DFT results

Sr₂CuTiO₅ (space group P4/mmm, tetragonal)
functional: r²SCAN
cell volume per atom: 13 Å³/atom

K2MoCl6 (space group I4/mmm)
functional: r²SCAN+rVV10
cell volume per atom: 26 Å³/atom
measured: K2MoCl6 (Fm-3m): volume = 26.55 Å³/atom (diffraction)

CaMoO3 (space group Pnma)
functional: r²SCAN
cell volume per atom: 12 Å³/atom
measured: volume = 11.84 Å³/atom (diffraction)

Ti₂O₃(SO₄) (space group F222, orthorhombic)
functional: HSE06
cell volume per atom: 18 Å³/atom

NiMn₂VO₆ (space group P1, triclinic)
functional: r²SCAN+rVV10
cell volume per atom: 10 Å³/atom

SrTeO3 (space group P213)
functional: PBE
cell volume per atom: 18 Å³/atom
measured: SrTeO3 (C2): volume = 17.89 Å³/atom (295 K, diffraction)

VReF₆ (space group R3̄, rhombohedral)
functional: r²SCAN+U
cell volume per atom: 14 Å³/atom

molybdenum trichloride (space group C2/c, monoclinic)
functional: r²SCAN+rVV10
cell volume per atom: 23 Å³/atom
measured: volume = 22.32 Å³/atom (diffraction)

ZrSe₄ (space group Cmmm, orthorhombic)
functional: HSE06+D3
cell volume per atom: 22 Å³/atom

Si₂SeS₃ (space group F222, orthorhombic)
functional: r²SCANh
cell volume per atom: 27 Å³/atom

Ti₆OsIr (space group Pm3̄, cubic)
functional: PBE
cell volume per atom: 16 Å³/atom

triiron boride (space group P6₃22, hexagonal)
functional: r²SCAN
cell volume per atom: 11 Å³/atom

KAsO2 (space group Pbcm)
functional: PBE
cell volume per atom: 20 Å³/atom
measured: volume = 18.03 Å³/atom (diffraction)

ThTeSe (space group R3̄m, rhombohedral)
functional: r²SCAN+rVV10
cell volume per atom: 35 Å³/atom

RbCr₂F₆ (space group P2/m, monoclinic)
functional: r²SCAN+U
cell volume per atom: 15 Å³/atom

CsMgAs (space group P6₃/mmc, hexagonal)
functional: HSEsol
cell volume per atom: 34 Å³/atom

MgNi2Pb (space group Fm-3m)
functional: r²SCAN
cell volume per atom: 15 Å³/atom

VSiB (space group Cmcm, orthorhombic)
functional: PBE
cell volume per atom: 10 Å³/atom

calcium metatantalate (space group Pmc2₁, orthorhombic)
functional: r²SCAN
cell volume per atom: 13 Å³/atom
measured: CaTa2O6 (Pnma): volume = 12.41 Å³/atom (diffraction)

Mg₃Fe₉Cr₄O₂₄ (space group P1, triclinic)
functional: r²SCAN
cell volume per atom: 11 Å³/atom

Hf7O8N4 (space group P1)
functional: r²SCAN+rVV10
cell volume per atom: 12 Å³/atom

Na₂WTcO₆ (space group P2₁/c, monoclinic)
functional: r²SCAN
cell volume per atom: 11 Å³/atom

CuCdO₂ (space group C2, monoclinic)
functional: r²SCAN
cell volume per atom: 12 Å³/atom

Eu₂RuH₆ (space group Fm3̄m, cubic)
functional: r²SCAN
cell volume per atom: 12 Å³/atom

CrSiP2 (space group C2)
functional: r²SCAN
cell volume per atom: 19 Å³/atom

TlSbB2O6 (space group Ama2)
functional: r²SCAN
cell volume per atom: 13 Å³/atom

Hg4FeSe5 (space group Cm)
functional: r²SCAN
cell volume per atom: 28 Å³/atom

SrGe(BO₃)₂ (space group P2₁/c, monoclinic)
functional: PBE0
cell volume per atom: 11 Å³/atom

BiSb₃O₄Br₄ (space group Amm2, orthorhombic)
functional: r²SCAN+D4
cell volume per atom: 20 Å³/atom

FeRhIr (space group P4/mmm, tetragonal)
functional: r²SCAN
cell volume per atom: 13 Å³/atom

CuHgO₂ (space group P2₁/c, monoclinic)
functional: r²SCAN
cell volume per atom: 13 Å³/atom

SmNiO₂(OH) (space group Pmc2₁, orthorhombic)
functional: r²SCAN+U
cell volume per atom: 10 Å³/atom